Computed values

GGA-PBE run on Rb2Y2S3O (Pm) finished: volume = 25.8 Å^3/atom
GGA-PBE run on NbHf3S8 (P-4m2, tetragonal) finished: density = 6.132 g/cm^3, mean nearest-neighbor separation = 2.517 Å, lattice parameter a = 4.349 Å, unit-cell edge length c = 12.67 Å, Nb-site bond length averaged over the 4 nearest neighbours = 2.490 Å
GGA-PBEsol run on Zr2HfSiO8 (P2/m, monoclinic), at the lattice parameters of HfZr2TiO8 finished: mean nearest-neighbor separation = 2.092 Å, Si-site bond length averaged over the 8 nearest neighbours = 2.072 Å
GGA-PBE run on CaMn2P2 (P-3m1), spins alternating (11-20) planes finished: net magnetization = 0.00 Bohr magnetons per atom
WC run on HfZrO4 (hafnium zirconate) (Pc, monoclinic), -1.5% isotropic strain within the (001) plane finished: hole effective mass m_h* harmonically averaged over directions = 2.021 m_0
PET-OMat-S (machine-learned potential) run on SiGe (P-6m2), +1.6% uniaxial strain along [11-20], other dimensions held (remark: without LO-TO splitting) finished: highest Γ-point phonon frequency = 466 cm-1 [observed: Si0.5Ge0.5 (diamond-type random alloy, Fd-3m): highest zone-centre phonon = 490 cm⁻¹ (film, 300 K, Raman scattering)]
GGA-PBE run on Cu7GeSi (P3m1) finished: N(E) within ~0.2 eV of E_F = 0.252 states/eV per atom
GGA-PBE run on L10 CuNi finished: avg. Fermi velocity v_F = 2.812 10⁵ m/s
GGA-PBEsol run on NbN (niobium mononitride) (I41md, tetragonal) finished: minimum optical phonon frequency ω_min at the Γ point (imaginary modes negative) = 222.9 cm-1
MEAM (force field) run on CoFe2Mn (R-3m, rhombohedral), ε_[11-20] = +1%, uniaxial finished: E_strained − E_unstrained = 0.537 meV per atom, uniaxial normal stress (compression negative) = 1.426 GPa
r²SCAN run on GeBi3SbSe7 (P3m1) finished: calculated energy band gap = 0.43 eV
MACE-MPA-0 (machine-learned potential) run on RuIrO4 (P21/c), -4.5% biaxial strain in the (001) plane finished: E_strained − E_unstrained = 60.07 meV per atom, mean biaxial stress (tension positive) = -21.50 GPa
DFT-LDA run on FeCd2ClBr5 (P3m1, trigonal), -2.25% isotropic strain within the (0001) plane finished: N(E) within ~0.2 eV of E_F = 0.554 states/eV per atom, degree of spin polarisation around E_F = -100 %, maximum atom-resolved spin moment = 3.348 μ_B
GGA-PBE run on Fe2MnGe (R-3m, rhombohedral), (0001) biaxial strain, ε_∥ = +3%, ε_⊥ = 0 (remark: doubtful) finished: N(E) within ~0.4 eV of E_F = 0.852 states/eV per atom, maximum atom-resolved spin moment = 2.633 μ_B, E_strained − E_unstrained = 30.74 meV per atom, mean biaxial stress (tension positive) = 13.06 GPa
GGA-PBE run on InBPSb (P3m1, trigonal) finished: density = 5.190 g/cm^3, mean nearest-neighbor separation = 2.218 Å, lattice parameter a = 3.926 Å, unit-cell edge length c = 6.672 Å, B-site bond length averaged over the 4 nearest neighbours = 2.290 Å
GGA-PBEsol run on Ga2In2Sb3As (R3m, rhombohedral) finished: N(E) within ~0.2 eV of E_F = 0.032 states/eV per atom
PET-OMat-S (machine-learned potential) run on Ga2AlN3 (Cc, monoclinic), under uniaxial strain of -1.5% in the [100] direction, other dimensions fixed finished: E_strained − E_unstrained = 2.890 meV per atom, uniaxial normal stress (compression negative) = -5.476 GPa
PET-OMat-S (machine-learned potential) run on Nb2CN (P3m1, trigonal) finished: volume = 14.0 Å^3/atom
GGA-PBEsol run on Ni2GeSi (P21/m) finished: E_f = -0.43 eV per atom
r²SCAN run on delafossite-type copper tantalum nitride, -0.8% isotropic strain within the (10-10) plane finished: calculated energy band gap = 0.71 eV [observed: unstrained CuTaN2 (R-3m): optical gap = 1.5 eV (powder, diffuse reflectance)]
MACE-MPA-0 (machine-learned potential) run on ZrTiO4 (Pmc21) (remark: doubtful: it relaxed to a cell whose proportions differ from the given one's by over 8%) finished: E_f = -3.28 eV per atom [observed: ZrTiO4 (Pbcn): formation enthalpy = -2024.1 kJ/mol (298 K)]
GGA-PBEsol run on InSbOF5 (C2/m, monoclinic), shear strain of +6.75% between the [001] and [010] directions finished: mean nearest-neighbor separation = 1.981 Å, minimum distance from F to its nearest neighbors = 1.903 Å, longest F–X distance (X = first-shell neighbor) = 2.211 Å
GGA-PBE run on Ti3Al5 (Pmmm), +2% uniaxial strain along [100] finished: N(E) within ~0.2 eV of E_F = 0.603 states/eV per atom
GGA-PBE run on CoFe3B4 (C222, orthorhombic) (remark: doubtful: it includes the strain energy of another functional's geometry) finished: energy relative to the ordered Imm2 structure = 10.82 meV per atom
GW (G0W0@PBEsol) run on GeSiN2O (P21, monoclinic), (100) biaxial strain, ε_∥ = +1.5%, ε_⊥ = 0 finished: calculated direct band gap = 5.427 eV
SCAN run on InBN2 (P-4m2, tetragonal) finished: minimum optical phonon frequency ω_min at the Γ point (imaginary modes negative) = 307.6 cm-1
PBE0@PBE run on Ga2PAs (P-4m2, tetragonal), shear strain of +1.5% between the [110] and [001] directions finished: calculated direct band gap = 2.237 eV [observed: GaP0.5As0.5 (alloy, F-43m): smallest direct gap = 2.04 eV (polycrystal, 1e+17 carriers per cm³, 300 K, electroreflectance)]
PET-OMat-S (machine-learned potential) run on Al4Ni (C2/m, monoclinic), under 15 GPa pressure finished: volume = 13.1 Å^3/atom
r2SCAN+rVV10 run on MgCdTe2 (P-4m2) finished: volume = 34.0 Å^3/atom
PET-OMat-S (machine-learned potential) run on CsCl-type cobalt monoaluminide, +1% isotropic strain within the (001) plane finished: E_strained − E_unstrained = 1.840 meV per atom, mean biaxial stress (tension positive) = 2.581 GPa
GGA-PBEsol run on PbCu2MgTe4 (I-4, tetragonal) finished: N(E) within ~0.2 eV of E_F = 0.428 states/eV per atom
GGA-PBE run on anatase titania, ε_[110] = -1%, uniaxial finished: calculated energy band gap = 2.08 eV [observed: unstrained TiO2 (anatase, I41/amd): band gap = 3.2 eV]